DFT results

HSE06 run on rock-salt BaS (Fm-3m) finished: theoretical minimum direct energy gap = 3.28 eV [expt.: smallest direct gap 3.94 eV (NaCl type, single crystal, 2 K, direct gap at X point)]
HSE06 run on K2ZnTe2 (Ibam) finished: theoretical minimum direct energy gap = 3.09 eV [expt.: band gap 3.0 eV (powder, optical)]
HSE06 run on Cs2H4Pt (P4_2/mnm) finished: theoretical minimum direct energy gap = 4.51 eV
HSE06 run on GaISe3Zn2 (P1) finished: theoretical minimum direct energy gap = 2.55 eV
HSE06 run on F6Rb2Th (P-62m) finished: theoretical minimum direct energy gap = 8.78 eV
HSE06 run on AuFO (R-3) finished: theoretical minimum direct energy gap = 3.29 eV
HSE06 run on Cs2Ag2ZrTe4 (C222) finished: theoretical minimum direct energy gap = 2.32 eV
HSE06 run on K2S3Si (C2/m) finished: theoretical minimum direct energy gap = 3.87 eV
HSE06 run on ErKS2 (R-3m) (remark: 4f levels left out) finished: theoretical minimum direct energy gap = 4.13 eV
HSE06 run on CNa4O4 (P-1) finished: theoretical minimum direct energy gap = 4.97 eV
HSE06+D3 run on Cu2SiTe4Zn (I-42m) finished: theoretical minimum direct energy gap = 1.31 eV, volumetric mass density = 5.95 g/cm^3, formation energy with respect to competing phases = -6 meV per atom [expt.: band gap 1.47 eV (stannite, 300 K, direct), density 5.77 g/cm³ (stannite, 300 K, X-ray)]
HSE06 run on AlGa3Sb4 (P-43m) finished: theoretical minimum direct energy gap = 1.09 eV
r2SCAN run on Al3GaO8Zn2 (R-3m) finished: theoretical minimum direct energy gap = 4.34 eV
HSE06 run on chalcopyrite-type CuN2P finished: theoretical minimum direct energy gap = 3.72 eV, volumetric mass density = 5.30 g/cm^3, formation energy with respect to competing phases = -13 meV per atom
r2SCAN run on LuO4RbSn (Pnma) finished: theoretical minimum direct energy gap = 2.57 eV
r2SCAN run on O8V2W (Cm) finished: theoretical minimum direct energy gap = 1.94 eV